Computed values

r2SCAN+SOC run on AgScZn2 [Fm-3m], neutral antisite Sc on the Ag sublattice, 32-atom host supercell, chemical potentials taken from the elemental phases finished: ΔEf = 0.02 eV
LDA run on C5Nb2Ti3 [C2/m] (remark: doubtful: it includes the strain energy of another functional's geometry) finished: ΔEf = -0.88 eV/atom
TM run on Al2GaInO6(001) slab [C2/c], 7.8 Å thick finished: EA = 5.16 eV
r²SCAN run on CdCu16Mg3Ta4 [P-43m] finished: ρ_calc = 9.798 g/cc, mean nearest-neighbour (NN) spacing = 2.563 Å, a-axis lattice constant = 6.885 Å, mean nearest-neighbour (NN) distance of magnesium for a coordination number of 16 = 2.881 Å, mean nearest-neighbour (NN) distance of cadmium for a coordination number of 16 = 2.904 Å
HSE06 run on CdFrI3(001) slab [C2/m], 18.2 Å thick finished: mean nearest-neighbour (NN) spacing = 3.027 Å, distance between the top and bottom atomic planes of the slab = 15.51 Å, separation of the closest pair of atoms = 2.741 Å
HSE06 run on Pd3Tl2Se2 [R-3m] finished: ΔEf = -0.47 eV/atom
PBEsol run on La2ScTe6Y3 [P-1], neutral antisite Sc on the Y sublattice (site 2 of 2), 36-atom host supercell, chemical potentials taken from the elemental phases finished: ΔEf = 0.49 eV
PBEsol run on AsAuSr(11-20) slab [P-6m2], 8.8 Å thick finished: near-Fermi-level density of states (DOS, window half-width ≈ 0.2 eV) = 0.130 states/eV per atom
HSE06 run on AgO7ScV2 [C2] finished: calculated maximum bandgap in the neighbourhood of the Fermi energy = 3.164 eV, calculated HOMO-LUMO energy gap ΔEHL = 3.164 eV
LDA run on CaSi2O5 [P-1] (remark: doubtful: it includes the strain energy of another functional's geometry) finished: ΔEf = -3.31 eV/atom [measured: formation enthalpy = -2483 kJ/mol, or -3.217 eV per atom (by high-temperature oxide melt calorimetry)]
LDA run on PbSnS2 [P21/c] (remark: doubtful: it includes the strain energy of another functional's geometry) finished: ΔEf = -0.54 eV/atom
SevenNet-l3i5 (machine-learned potential) run on AlF6In2(010) slab [C2/m], 3.6 Å thick finished: surface energy γ = 0.15 J/m2